Simulation summary

When LaCuSi (No. 129) is calculated with DFT-r2SCAN, the mean atomic volume is 21.1 Å³ per atom. Experimentally, LaCuSi (P63/mmc) has a volume of 21.41 Å³/atom (diffraction). We ran r²SCAN+rVV10 on AgSb (No. 63) and found that its plasma frequency ω<sub>p</sub> is 7.11 eV, its Fermi velocity v<sub>F</sub> (rms) is 10.9 ×10⁵ m/s, its ρ<sub>0λ</sub> product is 11.0 ×10⁻¹⁶ Ω m², its minimum plasma frequency is 5.36 eV, its maximum plasma frequency is 8.46 eV and its resistivity–mean free path product along the best axis is 8.86 ×10⁻¹⁶ Ω m².